Calculated properties

Ga4PAs2Sb [Cm, #8] by PET-OMat-S (machine-learned potential) → Voigt–Reuss–Hill shear modulus 36.80 GPa, Hill-averaged Young's modulus 90.93 GPa
AgTi3 [Pm-3m, #221] by MACE-MPA-0 (machine-learned potential) → Voigt–Reuss–Hill shear modulus 17.41 GPa, Hill-averaged Young's modulus 49.63 GPa, C11 114.8 GPa, C12 109.3 GPa, C44 45.76 GPa, Poisson's ratio (Voigt–Reuss–Hill average) 0.426
Al3NP2 [P3m1, #156] by PET-OMat-S (machine-learned potential) → Voigt–Reuss–Hill shear modulus 45.39 GPa, Hill-averaged Young's modulus 117.5 GPa, C11 147.7 GPa, C12 59.54 GPa, C13 59.84 GPa, C33 213.7 GPa
ZrO2 [P42/nmc, #137] by PBE → Voigt–Reuss–Hill shear modulus 50.73 GPa, Hill-averaged Young's modulus 138.1 GPa, C11 337.6 GPa, C12 210.2 GPa, C13 52.89 GPa; vs measured: Young's modulus 200 GPa (tetragonal, ceramic); ZrO2 (monoclinic, P21/c): shear modulus 97 GPa (polycrystal, extrapolated to zero porosity)
rock-salt YN [Fm-3m] by PET-MAD-S 1.6 (machine-learned potential) → Voigt–Reuss–Hill shear modulus 120.5 GPa, Hill-averaged Young's modulus 284.8 GPa, C11 309.0 GPa, C12 68.82 GPa, C44 120.8 GPa, Poisson's ratio (Voigt–Reuss–Hill average) 0.181
WTiGe2Si2 [Amm2, #38] by PET-OMat-S (machine-learned potential) → Voigt–Reuss–Hill shear modulus 102.4 GPa, Hill-averaged Young's modulus 249.8 GPa, Poisson's ratio (Voigt–Reuss–Hill average) 0.219, longitudinal wave velocity of the polycrystalline aggregate 5.931 km/s, vt (polycrystal) 3.557 km/s, Debye temperature (elastic) 477.1 K
ordered Ta0.75Nb0.25C [Cmmm, #65] by MACE-MPA-0 (machine-learned potential) → Voigt–Reuss–Hill shear modulus 207.2 GPa, Hill-averaged Young's modulus 524.6 GPa
Ni3IrSi4 [Pm, #6] by MACE-MPA-0 (machine-learned potential) → Voigt–Reuss–Hill shear modulus 74.24 GPa, Hill-averaged Young's modulus 194.3 GPa, Poisson's ratio (Voigt–Reuss–Hill average) 0.308, longitudinal wave velocity of the polycrystalline aggregate 5.857 km/s, vt (polycrystal) 3.083 km/s, Debye temperature (elastic) 439.1 K
AlGaAsSb [Pmm2, #25] by PBEsol → Voigt–Reuss–Hill shear modulus 34.18 GPa, Hill-averaged Young's modulus 86.20 GPa
Hg10SSe8Te [Cm] by PET-MAD-S 1.6 (machine-learned potential) → Voigt–Reuss–Hill shear modulus 12.74 GPa, Hill-averaged Young's modulus 34.96 GPa, Poisson's ratio (Voigt–Reuss–Hill average) 0.372, longitudinal wave velocity of the polycrystalline aggregate 2.836 km/s, vt (polycrystal) 1.282 km/s, Debye temperature (elastic) 138.6 K
wurtzite GaAs [P63mc, #186] by PBE → Voigt–Reuss–Hill shear modulus 38.85 GPa, Hill-averaged Young's modulus 96.25 GPa, energy relative to zinc blende 12.22 meV/atom, Poisson's ratio (Voigt–Reuss–Hill average) 0.239, Vickers hardness HV from an empirical formula 5.867 GPa, longitudinal wave velocity of the polycrystalline aggregate 4.755 km/s; vs measured: GaAs (F-43m): shear modulus 47 GPa (polycrystal, 298 K), Young's modulus 119 GPa (single crystal), Poisson's ratio 0.24, Knoop hardness 7.35 GPa (Knoop microindentation), longitudinal speed of sound 5.24 km/s
Al2RhLi [Fm-3m, #225] by PET-OMAD-S (machine-learned potential) → Voigt–Reuss–Hill shear modulus 55.68 GPa, Hill-averaged Young's modulus 144.0 GPa, C11 147.9 GPa, C12 100.3 GPa, C44 97.15 GPa, Poisson's ratio (Voigt–Reuss–Hill average) 0.293
CrMnB4 [Pmmm] by PET-OMat-S (machine-learned potential) (remark: not the ground state) → Voigt–Reuss–Hill shear modulus 166.1 GPa, Hill-averaged Young's modulus 407.3 GPa, ω_max(Γ) of the simulation cell 896.4 cm⁻¹
wurtzite InAs [P63mc] by LDA (remark: doubtful) → Voigt–Reuss–Hill shear modulus 26.47 GPa, Hill-averaged Young's modulus 69.40 GPa, C11 98.56 GPa, C12 49.29 GPa, C13 33.95 GPa, C33 119.4 GPa; vs measured: InAs (F-43m): shear modulus 28 GPa, Young's modulus 74 GPa
GaAl4ScN6 [P3m1, #156] by PET-OMAD-S (machine-learned potential) → Voigt–Reuss–Hill shear modulus 87.12 GPa, Hill-averaged Young's modulus 225.4 GPa, C11 320.0 GPa, C12 126.3 GPa, C13 108.2 GPa, C33 312.4 GPa
PdPt2Ni9 [P4/mmm] by EAM (force field) → Voigt–Reuss–Hill shear modulus 68.47 GPa, Hill-averaged Young's modulus 184.1 GPa, C11 249.1 GPa, C12 172.1 GPa, C13 171.0 GPa, C33 246.1 GPa